Simulation summary

Rb2AgTaS4 [Fddd]; r2SCAN+rVV10; average volume per atom 29.0 Å3/atom [lab value: volume 29.64 Å³/atom (diffraction)]
Cu₂HgIn₂S₅ [Cm, no. 8]; r2SCANh; total magnetic moment per atom 0.00 μB/atom
ordered BeGe₀.₈₇₅Si₀.₁₂₅As₀.₅P₁.₅ [P1, no. 1]; r2SCANh; ΔE_f -0.34 eV/atom
KTaO₃ [Pm3̄m, no. 221]; an optimally tuned hybrid with spin-orbit coupling; calculated band gap E_g 3.94 eV [lab value: band gap 3.5 eV (perovskite)]
Ag2CuPS4 [Pmn21]; r2SCAN; average volume per atom 19.9 Å3/atom
NaPb₂Se₃(103) slab [Immm, no. 71]; r2SCAN+rVV10; surface energy σ 0.36 J/m2
M-type LuTaO₄; G0W0 with the Bethe-Salpeter equation (from r2SCAN) (remark: estimated for the indirect exciton, with the direct one at 5.56 eV); calculated optical energy gap from BSE on top of G0W0 5.42 eV
Mg₂Sn₃O₈ [P6₃mc, no. 186]; HSE06; average volume per atom 12.1 Å3/atom
Sc₈MgTi₉B₃₆(101̄4) slab [R3̄m, no. 166]; r2SCAN; surface energy σ 3.21 J/m2
PtB₂₆N₂₇ [P1, no. 1]; r2SCAN+rVV10; ρ 2.91 g/cm3; ΔE vs. competing phases 109 meV/atom; crystal binding energy relative to isolated atoms 6.79 eV/atom
Ni₂Ir(013) slab [Immm, no. 71]; r2SCAN; work function Φ 5.13 eV
BiCu₁₈Sc₁₇O₃₆ [P3̄m1, no. 164]; r2SCANh; calculated band gap E_g 3.40 eV